Simulation summary

LDA run on OSn (space group Cmce), relaxed from Cmce form 1 finished: mean atomic volume = 17 Å3/atom [experiment: OSn (P4/nmm): volume = 17.46 Å³/atom (diffraction)]
GGA-PBEsol run on As3BiGa4 (space group Pmm2), P = 8 GPa finished: mean atomic volume = 22 Å3/atom
revPBE run on GaSi2Sr (space group P4/mmm), P = 0.5 GPa (remark: doubtful) finished: average electron speed at the Fermi level = 6.109 10⁵ m/s
GLLB-SC run on GeO4Zr (space group Cmmm) finished: computed Eg = 3.7 eV
GGA-PBEsol run on CdCoO2 (space group P-4m2), +1% uniaxial strain parallel to [110] finished: largest single-site spin moment (m_max) = 2.304 Bohr magnetons, elastic strain energy = 0.074 meV atom⁻¹, longitudinal stress in uniaxial tension (+) or compression (−) = 0.275 GPa
PET-OMat-S (machine-learned potential) run on ordered In0.5Al0.5As0.75P0.25 (space group P1) finished: mean atomic volume = 26 Å3/atom
PBEsol+D3(BJ) run on Na2Ga2Se3Te (space group P3m1) finished: computed Eg = 0.0 eV
GGA-PBE run on Ga3NP2, 2D sheet finished: ionization potential (IP) = 4.9 eV
PET-MAD-S 1.6 (machine-learned potential) run on In2TeS (space group Fmmm) finished: mean atomic volume = 30 Å3/atom
PET-OMAD-S (machine-learned potential) run on GaP (space group P63mc), fixed InP cell finished: elastic stiffness constant C44 = 31.49 GPa, Poisson's ratio (Hill) = 0.011, polycrystalline longitudinal elastic wave velocity vl = 4.540 km/s, aggregate shear-wave velocity VS = 3.192 km/s, ΘD (elastic) = 350.8 K [experiment: unstrained GaP (F-43m): Poisson's ratio = 0.31 (single crystal), longitudinal speed of sound = 6.32 km/s (298 K), transverse speed of sound = 3.75 km/s; unstrained GaP (zincblende, F-43m): Debye temperature = 456 K]
HSE06@PBE run on Mg3SeTe2 (space group P-3m1) finished: computed Eg^dir = 2.197 eV
HSE06@PBE run on LaAs2AlO6 (space group R3), at 7.5 GPa finished: computed Eg^dir = 4.806 eV
GGA-PBEsol run on ordered AgTa0.5Nb0.5O3 (space group Fm-3m) finished: ρ = 7.881 g cm⁻³, mean NN distance = 2.138 Å, length of lattice vector a = 7.903 Å, average distance from the Ag site to its 12 nearest neighbors = 2.794 Å
GGA-PBEsol run on HfTa3Si4 (space group Pmmm), at 5 GPa finished: length of lattice vector a = 3.572 Å, lattice constant b = 4.589 Å, c-axis lattice parameter = 7.485 Å, ρ = 11.28 g cm⁻³, mean NN distance = 2.579 Å, min. Hf–1NN distance = 2.609 Å
LDA run on Co3Ir2Ru (space group P3m1) finished: net magnetic moment μ = 0.8 μ_B/atom
GGA-PBEsol run on Na3LiS4 (space group P3m1), -2% biaxial strain in the (0001) plane finished: mean atomic volume = 20 Å3/atom
HSE03 run on ordered W0.5Mo0.5Te2, 2D sheet, both in-plane lattice constants changed by +2.4% finished: electron affinity = 3.8 eV
r²SCAN run on K2CoPtF6 (space group P4/mmm) (remark: doubtful: a missing or small moment may come from starting with too little spin, or none) finished: density of states N(E) averaged over approximately EF ± 0.2 eV = 0.574 states/eV per atom, DOS spin polarization near EF = -73.38 %
GLLB-SC run on Mg3CdS4 (space group P-43m) finished: computed Eg = 4.9 eV
GGA-PBEsol run on ordered SnS0.2Se0.4Te0.4 (space group Cm) finished: Sn-site bond distance averaged over the first neighbor shell = 3.026 Å
PBE+U run on La3YMn2O8 (space group P4mm) finished: largest single-site spin moment (m_max) = 4.470 Bohr magnetons
PBE+D3(BJ) run on CGeSiSn (space group P3m1) finished: density of states N(E) averaged over approximately EF ± 0.2 eV = 0.052 states/eV per atom
GGA-PBEsol run on Ag2CuSn (space group P3m1) (remark: doubtful) finished: density of states N(E) averaged over approximately EF ± 0.4 eV = 0.347 states/eV per atom
PET-OMat-S (machine-learned potential) run on body-centered cubic Na finished: mean atomic volume = 37 Å3/atom [experiment: volume = 39.49 Å³/atom (293 K, diffraction)]